Crystal; Space group; System; Method; Remark; Calculated bandgap [eV]; observed
TiNbAl₄; Amm2, No. 38; -; PBE; -; 0.00; -
In2GaAlAs4; Pmm2; -; PBE; doubtful: the gap is so narrow that the bands may be crossed or inverted; 0.05; -
GaAlO3; R-3; -; HSE06; -; 5.94; GaAlO3 (alloy, R-3c): band gap = 6.45 eV (film, XPS energy-loss onset)
AgCuAl; I4mm, No. 107; -; r2SCAN; -; 0.00; -
YScAlN₃; P3m1, No. 156; (112̄0) surface, t_film = 8.0 Å; PBEsol; -; 0.69; -
hexagonal zinc(II) selenide; -; (112̄0) surface, t_film = 8.0 Å; WC; -; 2.21; bulk ZnSe (wurtzite, P63mc): band gap = 2.8 eV
α-quartz SiO2; P3221; (0001) surface, 7.3 Å film; HSE06@PBE; -; 5.63; bulk SiO2 (quartz, P3121): band gap = 9.0 eV (approximate)
ordered CdI₁.₅Cl₀.₅; R3̄m, No. 166; sheet, 3-layer; HSE06@PBE; -; 2.89; -
Ge₅Si; Imm2, No. 44; (1 0 0) surface, 8.0 Å film with H-terminated surfaces; HSE06; -; 1.91; -
CsTlO; P-1; -; r2SCAN0; -; 3.16; -
zirconium(IV) selenide; -; sheet; HSE06@PBE; -; 1.38; -
La2ScInO6; P21/c; (010) surface, 11.7 Å film; PBEsol; -; 2.88; -
hcp Ag; P63/mmc; (11-20) surface, 4.3 Å film; PBEsol; -; 0.00; bulk Ag (Fm-3m): band gap = 0 eV (a metal, no gap)
2H-gallium(III) arsenide; -; (101̄0) surface, t_film = 13.7 Å; HSE06@PBE; -; 1.62; bulk GaAs (phase not stated): band gap = 1.43 eV (E0 gap)
ZrSSe; P3̄m1, No. 164; sheet, 2-layer; rSCAN; -; 0.84; ZrSSe (P-3m1): band gap = 1.46 eV (single crystal, n-type, approximate)
Cd₂PbHg₃S₃Se₃; P31m, No. 157; -; WC; -; 0.35; -
WMoO6; Pm; sheet, 2 layers; LDA; -; 0.70; -
ZrPtSi; F4̄3m, No. 216; -; GLLB-SC; -; 1.70; -
wurtzite tin monocarbide; -; -; PBE; -; 1.00; -
FeB-type hafnium monosilicide; -; (1 0 0) surface, t_film = 13.8 Å; PBE; -; 0.00; -
BaSrS₃; I4₁md, No. 109; -; HSE06; -; 2.53; -
aluminium tantalate; C2/c, No. 15; -; HSE06@PBE; -; 5.25; -
TaW; -; (010) film, t_film ≈ 9 Å, surface ∥ parent {110}_cubic, outermost Ta → Mo; PBE; -; 0.00; -
MgCd₂SeTe₂; Cm, No. 8; (0 1 0) surface, t_film = 11.2 Å; HSE06@PBE; -; 2.39; -